1. tetragonal Tl6SeI4 (P4/mnc): DFT-PBEsol lattice constant a 9.047 Å, lattice constant c 9.617 Å [observed: a = 9.18, c = 9.68 Å]
2. β-SrCN2: vdW-DF-cx lattice constant a 3.945 Å, lattice constant c 15.121 Å [observed: a = 3.973, c = 15.028 Å (293 K, diffraction)]
3. pyrite-type SiP2: r²SCAN+D4 lattice constant a 5.702 Å [observed: a = 5.707 Å (298 K, diffraction)]
4. klockmannite CuSe: DFT-r2SCAN lattice constant a 3.985 Å, lattice constant c 17.352 Å [observed: a = 3.94, c = 17.25 Å (klockmannite, approximately B18 type, subcell; superstructure a'=12a)]
5. α-MgH2: vdW-DF-cx lattice constant a 4.510 Å, lattice constant c 3.024 Å [observed: a = 4.518, c = 3.023 Å (300 K, synchrotron powder XRD)]
6. LiZnP (F-43m): PBE0 lattice constant a 5.725 Å [observed: a = 5.756 Å (powder)]
7. rutile MgF2 (P42/mnm): RPBE lattice constant a 4.779 Å, lattice constant c 3.134 Å [observed: a = 4.621 Å (tetragonal)]
8. PrFe4P12 (Im-3): DFT-HSE06 lattice constant a 7.751 Å [observed: a = 7.812 Å (single crystal, 300 K, synchrotron X-ray azimuthal scan)]
9. hcp CrH: SCAN lattice constant a 2.790 Å, lattice constant c 4.503 Å [observed: a = 2.727 Å (hcp)]
10. orthorhombic LaPt (Cmcm): r²SCAN+rVV10 lattice constant a 3.964 Å, lattice constant b 11.106 Å, lattice constant c 4.523 Å [observed: a = 3.974, b = 11.037, c = 4.558 Å (on the paper's own axes)]
11. orthorhombic La4FeSb2S10 (Pbcm): RPBE lattice constant a 15.327 Å, lattice constant b 7.773 Å, lattice constant c 13.414 Å [observed: a = 15.066, b = 7.59, c = 13.341 Å (293 K, diffraction, on the paper's own axes)]
12. hexagonal CsMnBr3 (P6_3/mmc): r²SCANh lattice constant a 7.692 Å, lattice constant c 6.483 Å [observed: a = 7.618 Å (CsNiCl3 type)]